First-principles data

At the r2SCAN level, monoclinic ferric arsenate shows a formation energy of -1.5 eV per atom. When it is measured, the formation enthalpy is -899 kJ/mol (298.15 K, calorimetry).